{"compound": "CuCoIrO6", "space_group": "P31c", "method": "HSE06 hybrid DFT", "theoretical energy band gap [eV]": 1.26}
{"compound": "Ca5Si2As6", "space_group": "No. 55", "method": "HSE06 hybrid DFT", "theoretical energy band gap [eV]": 0.40}
{"compound": "Rb2ZrAs2S6", "space_group": "No. 147", "method": "HSE06 hybrid DFT", "theoretical energy band gap [eV]": 2.49}
{"compound": "Cu2GeS3", "space_group": "No. 157", "method": "HSE06 hybrid DFT", "theoretical energy band gap [eV]": 0.00, "measured": "Cu2GeS3 (Cc): band gap = 1.65 eV (powder, 295 K, quantum-efficiency edge)"}